[r2SCAN] tetragonal Ca7Ge3N2 in No. 139: volume = 23.4 Å³/atom
[r2SCAN] orthorhombic Hf2Ni3Ga5 in No. 36: volume = 14.7 Å³/atom
[r2SCAN+U] monoclinic SrMnP2O7 in No. 14: bulk modulus = 68 GPa
[r2SCAN] (201)-oriented monoclinic RuNbO4 surface in No. 12: work function = 4.98 eV
[r2SCAN] (010)-oriented monoclinic Mg2SnGeN4 surface in No. 7: surface energy = 1.77 J/m2
[r2SCAN+D4] triclinic P2Br4 in No. 2: calculated least direct gap = 2.33 eV
[AFQMC on cohesion (with the RPA's size correction)] orthorhombic Si2N3H in No. 36: cohesive energy by AFQMC = 5.496 eV per atom, share of the cohesive energy that comes from correlation = 36 %
[r2SCAN] CdInAlS4 in I-4: volume = 24.2 Å³/atom
[r2SCAN] tetragonal Mn3Si in No. 139: volume = 12.0 Å³/atom [measured: Mn3Si (Fm-3m): volume 11.67 Å³/atom (diffraction)]
[r2SCAN+rVV10] trigonal Ge2Sb2Se5 in No. 164: bulk modulus = 41 GPa
[HSEsol] monoclinic Na2SiTe4 in No. 14: calculated band gap = 1.58 eV
[r2SCAN+rVV10] CuIn3P2S2 in P-4m2, (001) surface: surface energy = 0.42 J/m2
[r2SCAN] cubic Fe11Si5 in No. 221: shear modulus = 106 GPa, Young's modulus = 276 GPa
[r2SCAN+rVV10] orthorhombic Rb2P2S6 in No. 71: shear modulus = 8 GPa, Young's modulus = 21 GPa
[r2SCAN+U] monoclinic SnVO2 in No. 12: bulk modulus = 137 GPa
[r2SCAN] TaCu3 in P4/mmm, (110) surface: work function = 4.47 eV